With GFN1-xTB (tight binding), we obtain for Al2GaP3 [I-4m2, tetragonal] (+2% biaxial strain parallel to (001)) a volume of 22.2 Å³/atom.

Calculations on Zn2Cd2CaSe5 [R3m, rhombohedral] with r2SCAN meta-GGA yield a volume of 27.4 Å³/atom.

With revPBE0, we obtain for chalcopyrite ZnGeSb2 [I-42d, tetragonal] a volume of 29.0 Å³/atom.

Calculations on CuScMgTe3 [P2_1/m, monoclinic] with r2SCAN+rVV10 yield a volume of 25.2 Å³/atom.

With DFT-LDA, we obtain for RhMnTiGe [F-43m, cubic] a volume of 12.7 Å³/atom.

With vdW-DF3-opt1, we obtain for MgO2 [Immm] a volume of 9.5 Å³/atom.

With r2SCAN meta-GGA, we obtain for SnCuAgSc [F-43m, cubic] a volume of 17.9 Å³/atom.

When unstrained Mg2SiO4 (Fd-3m) is measured, the volume is 9.36 Å³/atom (diffraction). Calculations on ringwoodite (Mg2SiO4) (+2% biaxial strain parallel to (110)) with r2SCAN meta-GGA yield a volume of 9.6 Å³/atom.

Calculations on Zn3HgCdS5 [R3m, rhombohedral] with SG4 yield a volume of 21.4 Å³/atom.

With optB88-vdW, we obtain for HfSe2 [P63mc] a volume of 26.1 Å³/atom.

With SevenNet-l3i5 (machine-learned potential), we obtain for Pd2LaSrSb2 [P-3m1, trigonal] a volume of 26.5 Å³/atom.

With r2SCAN meta-GGA, we obtain for Cd3ZnAu4La2 [C222, orthorhombic] a volume of 22.8 Å³/atom.

As measured, SrO2 (I4/mmm) has a volume of 13.76 Å³/atom (diffraction). With PBEsol+D3, we obtain for SrO2 [Cmcm, orthorhombic] (remark: doubtful: it relaxed to a cell whose proportions differ from the given one's by over 8%) a volume of 16.5 Å³/atom.

Calculations on Si3C [Pmn2_1, orthorhombic] with GGA-PBEsol yield a volume of 14.6 Å³/atom.

Calculations on AlSiS3 [P-31m, trigonal] with LAK yield a volume of 19.5 Å³/atom.

Calculations on In4P2BiSb [P3m1, trigonal] with PET-OMat-S (machine-learned potential) yield a volume of 32.2 Å³/atom.